DFT-PBE gives the (10-10) surface plane of α-Na2MgPb (d_slab = 13.4 Å) a work function of 3.19 eV.
DFT (LDA) predicts that a (100) film of In (about 8 Å thick, with Sn for the outermost In) (remark: doubtful) has a density of states within about 0.2 eV of the Fermi level of 0.499 states/eV per atom.
DFT-PBEsol gives a neutral N vacancy in ZrN in P63/mmc (under +1.5% of biaxial strain in the (0001) plane, 36-atom cell, Zr-rich) a defect formation energy of -0.35 eV.
DFT-PBE gives alpha′-Ag3In in Pm-3m (remark: doubtful: it includes the strain energy of another functional's geometry) an energy of formation of 0.00 eV per atom.
r2SCAN+D3(BJ) gives a sheet of WMoS3Se in Cm (1 layer) (remark: doubtful) an ionization potential of 6.05 eV.
SevenNet-l3i5 (machine-learned potential) gives the (100) surface plane of Ge2 Ni1 Pd1 in Pmn21 (d_slab = 7.0 Å) a surface energy of 1.00 J/m².
MACE-MPA-0 (machine-learned potential) predicts that the (010) surface plane of Al1 In2 P1 Sb2 in Imm2 (d_slab = 6.6 Å) has a surface energy of 0.46 J/m².
DFT-PBEsol gives Bi2 Cl1 Gd1 O4 in P4/mmm a lattice constant a of 3.869 Å, a lattice constant c of 8.867 Å, a density of 8.442 g/cm³, a mean distance to the nearest neighbour of 2.389 Å and a mean distance from Cl to its 20 nearest neighbours of 3.549 Å. Measurements on it find a = 3.876, c = 8.922 Å (diffraction).
DFT (LDA) gives the (100) surface plane of Ag1 Li1 S1 in Cmcm (d_slab = 9.0 Å) an electron affinity of 3.36 eV.
DFT-PBEsol predicts that the (100) surface of Ga2AlBi3 in I-4m2 (4.5 Å film) has an ionization potential of 4.53 eV.
PET-OMat-S (machine-learned potential) predicts that the (100) surface plane of Ga3 Ta2 in P4/m (d_slab = 15.8 Å) has a surface energy of 1.43 J/m².
DFT-PBE gives a film, in (11-20) orientation, of In1 N2 Sc1 (about 7 Å thick, with aluminum in place of the outermost scandium) a calculated band gap of 1.35 eV.